| Crystal | Symmetry | System | Method | Remark | Result | measured |
|---|---|---|---|---|---|---|
| GdVO4 | P4/nbm | - | optB86b-vdW+U | - | largest on-site spin moment 6.842 Bohr magnetons | - |
| Mg3Mn3Se4Te2 | P3m1 | +3% biaxial strain in the (0001) plane, other dimensions held | LDA | not the ground state | largest on-site spin moment 4.852 Bohr magnetons | - |
| RuLu2LiO6 | #14 | -1.6% uniaxial strain along [010] | HISS | - | largest on-site spin moment 1.927 Bohr magnetons; strain energy 1.573 meV atom⁻¹; uniaxial stress σ (positive in tension) -2.896 GPa | - |
| VHf2S2Se3Te | #8 | - | HISS | - | largest on-site spin moment 1.758 Bohr magnetons | - |
| MnBaCs2Br6 | #164 | - | SCAN+rVV10 | - | largest on-site spin moment 4.520 Bohr magnetons | - |
| VMg3O4 | #65 | - | r²SCAN | not the ground state | largest on-site spin moment 2.391 Bohr magnetons | - |
| GdCuO2 | P63/mmc | - | GGA-PBEsol | - | largest on-site spin moment 6.843 Bohr magnetons | - |
| CoSiO3 | Pmma | - | GGA-PBEsol | - | largest on-site spin moment 2.694 Bohr magnetons | - |
| Co2RhTi3 | #123 | - | HSE | doubtful | largest on-site spin moment 1.815 Bohr magnetons | - |
| ZnVBaF6 | #149 | - | r²SCAN | - | largest on-site spin moment 2.430 Bohr magnetons | - |
| Ba2LaRuO6 | R-3 | +1% uniaxial strain along [11-20] | GGA-PBEsol | not the ground state | largest on-site spin moment 1.665 Bohr magnetons; strain energy 0.360 meV atom⁻¹; uniaxial stress σ (positive in tension) 0.968 GPa | unstrained Ba2LaRuO6 (P-1): ordered moment = 1.96 μB (powder, for Ru, neutron diffraction) |
| V3AlO6 | #146 | - | HISS | not the ground state | largest on-site spin moment 1.681 Bohr magnetons | - |
| SnCoLi2O4 | #10 | - | HISS | - | largest on-site spin moment 2.705 Bohr magnetons | - |
| Tl3Ce3Se2STe3 | #8 | - | PBEsol+SOC | - | largest on-site spin moment 0.876 Bohr magnetons; largest orbital moment magnitude on any atom 0.794 Bohr magnetons | - |
| RuLiF6 | #149 | +3% biaxial strain in the (11-20) plane | GGA-PBEsol | - | largest on-site spin moment 1.718 Bohr magnetons; strain energy 3.669 meV atom⁻¹; mean in-plane normal stress in the tension-positive convention 1.510 GPa | - |
| Mn2La2O3Te2 | #71 | - | WC | - | largest on-site spin moment 3.933 Bohr magnetons | - |
| DyVO4 | I41/amd | - | SOGGA | - | largest on-site spin moment 4.858 Bohr magnetons | ordered moment = 9 μB (for Dy, 1.85 K) |
| MnO | Cmc21 | - | OFR2 | - | largest on-site spin moment 4.105 Bohr magnetons | MnO (Fm-3m): ordered moment = 5 μB (for Mn, neutron diffraction) |
| WTi6O12 | #148 | - | GGA-PBEsol | doubtful: two programs disagree under PBEsol | largest on-site spin moment 0.960 Bohr magnetons | - |
| CoFCl | P21/m | - | HISS | - | largest on-site spin moment 2.707 Bohr magnetons | - |
| FeLa2KO6 | #148 | - | AM05 | - | largest on-site spin moment 2.364 Bohr magnetons | - |
| FeTaO4 | I-4m2 | -3.6% biaxial strain in the (001) plane | GGA-PBEsol | doubtful: the result may have an error that comes from the set-up or the analysis | largest on-site spin moment 3.540 Bohr magnetons | unstrained FeTaO4 (P42/mnm): ordered moment = 2.96 μB (for Fe, 77 K) |
| FeC2N2S2 | P-1 | - | vdW-DF-C09 | - | largest on-site spin moment 1.857 Bohr magnetons | FeC2N2S2 (C2/m): ordered moment = 4.95 μB (for Fe, 10 K, neutron powder diffraction) |
| MnFeNiGa | F-43m | - | HSE | doubtful: the run may have ended in a false, metastable or unconverged electronic or spin state | largest on-site spin moment 4.023 Bohr magnetons | - |
| Mn2ZrO6 | #162 | at 10 GPa | GGA-PBEsol | not the ground state | largest on-site spin moment 2.458 Bohr magnetons | - |
| CoMnO3 | R3 | on the lattice of CoNbO3 | revPBE0 | - | largest on-site spin moment 3.036 Bohr magnetons | - |
| LaFeF6 | Fm-3m | +1.6% biaxial strain in the (110) plane | PBEsol+U | - | largest on-site spin moment 4.520 Bohr magnetons | - |
| antiperovskite InCo3N | - | on the lattice of Co3PdN | M06-SX | - | largest on-site spin moment 1.088 Bohr magnetons | - |
| CoLi3O4 | #65 | on the lattice of Li3IrO4 | HSE | - | largest on-site spin moment 1.695 Bohr magnetons | - |
| CuAgAsO4 | #82 | +3% shear strain between [100] and [001] | HISS | - | largest on-site spin moment 0.823 Bohr magnetons; strain energy 0.807 meV atom⁻¹; shearing stress 0.610 GPa | - |
| PdIrBaO6 | #149 | -2.4% biaxial strain in the (0001) plane, other dimensions held | r²SCAN | - | largest on-site spin moment 1.214 Bohr magnetons; strain energy 15.39 meV atom⁻¹; mean in-plane normal stress in the tension-positive convention -7.184 GPa | - |
| GdSeF | #129 | - | PBEsol+U | - | largest on-site spin moment 6.869 Bohr magnetons | - |